DFT results

chalcopyrite AgAlSe2, uniaxial strain ∥ [110]: -0.8% by WC -> volume per atom 24 Å^3/atom; vs measured: unstrained AgAlSe2 (I-42d): volume 23.83 Å³/atom (diffraction)